When monoclinic Cu2GeS3 is calculated with vdW-DF3-opt2, the longitudinal speed of sound is 5.23 km/s, the transverse speed of sound is 2.72 km/s and the Debye temperature is 339 K. Experiment gives Cu2GeS3 (Cc) a longitudinal speed of sound of 5.66 km/s (298 K, ultrasonic) and a Debye temperature of 254 K (300 K). We ran r2SCAN on orthorhombic ZnSb and found that its longitudinal speed of sound is 4.03 km/s. Experiment gives it a longitudinal speed of sound of 3.91 km/s (at room temperature, from ultrasonic elastic constants). We ran vdW-DF2 on TiRh in P4/mmm and found that its longitudinal speed of sound is 5.16 km/s, its transverse speed of sound is 2.11 km/s and its Debye temperature is 282 K. Experiment gives TiRh (phase not stated) a Debye temperature of 383 K (calorimetric). We ran PBEsol on Cu3Mg(OH)6Cl2 in P-3m1 and found that its longitudinal speed of sound is 4.99 km/s, its transverse speed of sound is 2.80 km/s and its Debye temperature is 419 K.